{"formula": "yttrium sulfide", "sg": "Fddd, no. 70", "case": "(012) surface", "xc": "r2SCAN+rVV10", "surface energy [J/m2]": 0.83}
{"formula": "Sr3Ba6Na4Rb2Te12", "sg": "P-3m1, no. 164", "xc": "G0W0 with spin-orbit coupling", "calculated band gap [eV]": 3.23}
{"formula": "Mo2HfMnMg2Ba6O18", "sg": "I4/mmm, no. 139", "xc": "r2SCAN+U", "density [g/cm³]": 6.62, "energy above competing phases [meV/atom]": 27}
{"formula": "AlMg15Te8Se8", "sg": "Cm, no. 8", "xc": "HSEsol", "volume [Å³/atom]": 29.2}
{"formula": "potassium tin tribromide", "sg": "Pnma, no. 62", "xc": "HSE", "volume [Å³/atom]": 36.1}
{"formula": "ReW3Si8", "sg": "P4/mmm, no. 123", "xc": "r²SCAN", "net moment [μB/atom]": 0.00}
{"formula": "Rh5Ge3", "sg": "P63/mcm, no. 193", "xc": "r²SCAN", "net moment [μB/atom]": 0.00}
{"formula": "barium dititanate", "sg": "C2, no. 5", "case": "H interstitial", "xc": "derived from HSE06, and from the study of a defect (r2SCAN, against HSE06's band edges, with one trapped carrier's self-interaction removed), and from the study of a defect (r2SCAN, against HSE06's band edges)", "formation energy of H⁺ at hydrogen's donor level [eV]": 1.39}
{"formula": "RhZr2B6", "sg": "Pbam, no. 55", "case": "(021) surface", "xc": "r²SCAN", "surface energy [J/m2]": 2.48}
{"formula": "Y3IrO6", "sg": "R-3", "xc": "HSE", "net moment [μB/atom]": 0.00}
{"formula": "Cd2Ca5SrO8", "sg": "Cmmm, no. 65", "xc": "r²SCAN", "bulk modulus [GPa]": 119}
{"formula": "Ti6Mg26O31", "sg": "Pm-3m, no. 221", "case": "without spin polarization", "xc": "r²SCAN", "density [g/cm³]": 3.92, "cohesive energy [eV/atom]": 5.41}
{"formula": "defect chalcopyrite CdAl2Se4", "sg": "I-4", "xc": "G₀W₀@r2SCAN", "least direct gap by G0W0 from r2SCAN [eV]": 3.71, "excess of the least direct gap over the band gap by G0W0 from r2SCAN [eV]": 0.00, "lab value": "band gap 2.95 eV (single crystal, 295 K, transmittance and reflectance)"}
{"formula": "YLa2Si2", "sg": "P4/mbm, no. 127", "xc": "r²SCAN", "remark": "the magnetic order is undecided", "net moment [μB/atom]": 0.12}
{"formula": "PdMg2O4", "sg": "P4122, no. 91", "xc": "r²SCAN", "volume [Å³/atom]": 10.8}
{"formula": "HfCs2O3", "sg": "Pnma, no. 62", "xc": "r2SCAN+rVV10", "shear modulus [GPa]": 10, "Young's modulus [GPa]": 27}
{"formula": "GaCu6Ni5", "sg": "P63, no. 173", "case": "(0001) surface", "xc": "r²SCAN", "adsorption energy of whole H2 in r2SCAN [eV]": -0.21}
{"formula": "gallium fluoride", "sg": "Cmcm, no. 63", "xc": "r²SCAN", "net moment [μB/atom]": 0.00}
{"formula": "MgZnBeTe3", "sg": "P31", "case": "(2-1-11) surface", "xc": "r2SCAN+rVV10", "surface energy [J/m2]": 0.53}
{"formula": "CsTh6Ga2Al5Ge2Si9", "sg": "P-6m2", "xc": "r²SCAN", "surface energy of the lowest termination of the easiest face [J/m²]": 0.36, "work function of the lowest termination of the easiest face [eV]": 1.28}
{"formula": "Zn2Mg7As2Te6", "sg": "P-4m2, no. 115", "case": "neutral Te vacancy", "xc": "r2SCAN+rVV10", "change of the net moment by a vacancy [μB]": 0.00}
{"formula": "AlGaIn2As4", "sg": "Pc, no. 7", "xc": "HSE", "calculated least direct gap [eV]": 1.20, "calculated band gap with spin-orbit coupling [eV]": 1.09}
{"formula": "Ru2YSb", "sg": "Fm-3m, no. 225", "xc": "HSE", "calculated band gap [eV]": 0.18}
{"formula": "Al3GaCa2O8", "sg": "Pm, no. 6", "xc": "r²SCAN", "net moment [μB/atom]": 0.00}